## wurtzite-kesterite Ag₂ZnSnS₄, biaxially strained by -0.75% in the (001) plane
DFT (LDA) results
calculated energy gap: 0.5 eV

## Cu2SiS3 (Cmc21), +1.5% biaxial strain in the (010) plane
HISS results
calculated energy gap: 2.8 eV
observed: unstrained Cu2SiS3 (phase not stated): band gap 2.56 eV

## Mg8Cu2AlZn (P422), -0.5% uniaxial strain along [001]
DFT-HSE06 results
average volume per atom: 19 Å³ per atom

## Na3VS2Se2 (Fmm2)
r²SCANh results
average volume per atom: 23 Å³ per atom

## Ag₂BiAsO₆ (C2), -1.2% axial strain in the [100] direction
PET-OMat-S (machine-learned potential) results
ΔE vs. the undeformed cell: 0.817 meV atom⁻¹
longitudinal stress in uniaxial tension (+) or compression (−): -1.466 GPa

## LaAuCdSb₂ (P3m1)
DFT-HSE06 results
compression modulus: 55 GPa

## HfNbAg (P4/nmm)
PET-OMat-S (machine-learned potential) results
lowest ω_opt(Γ) (< 0 if imaginary): 64.23 cm^-1

## Rb₂AuCl (Fm3̄m)
DFT-r2SCAN results
orientationally averaged effective hole mass (harmonic average): 1.302 mₑ

## MnRh2Ga (Fm-3m), -0.75% uniaxial strain along [001]
DFT-r2SCAN results
net magnetization: 1.1 μB/atom

## NaLiTa₂S₄ (P3̄m1)
TASK results
electron effective mass m*: 0.57 mₑ

## CaLa₂Ir (R3m), at p = 2 GPa
r²SCAN+SOC results
average volume per atom: 35 Å³ per atom

## Ba₂Sb (Fm3̄m)
HSEsol results
remark: without LO-TO splitting
top zone-centre optical mode: 111 cm^-1

## SrMgZnGa₂ (I4̄m2)
DFT-r2SCAN results
basal-plane resistivity due to electron-phonon scattering at 300 K: 16.66 uOhm cm
ρc (phonon-limited, 300 K): 10.33 uOhm cm
λ: 0.368
mean free path of electrons at 300 K: 10.55 nm

## LaInN (P4/nmm)
rMS-RPBEl results
E_f: -0.6 eV atom⁻¹

## Sn₂PtS₃Se₃ (Cm), under biaxial strain of +2% in the (001) plane, other dimensions fixed
rVV10 results
lowest ω_opt(Γ) (< 0 if imaginary): 51.44 cm^-1

## Sr₂SnO₄ (Cmce), at p = 5 GPa
AM05 results
average volume per atom: 14 Å³ per atom

## CuSnF₆ (P1̄), -4.5% strain along [010], no Poisson relaxation
DFT-HSE06 results
remark: without LO-TO splitting
top zone-centre optical mode: 635 cm^-1

## Y₄Au₃Cd (P4/mmm), cell parameters taken from Y₄Au₃Zn
DFT-PBEsol results
remark: without LO-TO splitting
top zone-centre optical mode: 182 cm^-1

## chalcopyrite ZnGeP₂ (I4̄2d), under biaxial strain of -1.5% in the (001) plane, other dimensions fixed
DFT-HSE06 results
calculated energy gap: 1.9 eV
observed: unstrained ZnGeP2 (I-42d): band gap 2.2 eV

## LuAlTa₂O₈ (P2/m)
DFT-HSE06 results
D_calc: 8.307 g/cm3
mean nearest-neighbour distance: 1.966 Å
cell length a: 4.672 Å
cell length b: 3.104 Å
c-axis length: 9.539 Å
cell angle beta (conventional cell): 90.90 degrees

## N (C222₁), at p = 3 GPa
MACE-MPA-0+D3(BJ) (machine-learned potential) results
remark: without LO-TO splitting
top zone-centre optical mode: 2440 cm^-1
observed: N2 (Pa-3) at ambient pressure: highest zone-centre phonon 2328 cm⁻¹ (Raman)

## MgZn₂S₃ (P31m)
OFR2 results
E_f: -1.1 eV atom⁻¹

## Rb₂YScS₄ (P3̄m1)
DFT-r2SCAN results
calculated energy gap: 2.4 eV

## BaSrCu₂Cr₂As₄ (C222)
r²SCAN+rVV10 results
net magnetization: 0.6 μB/atom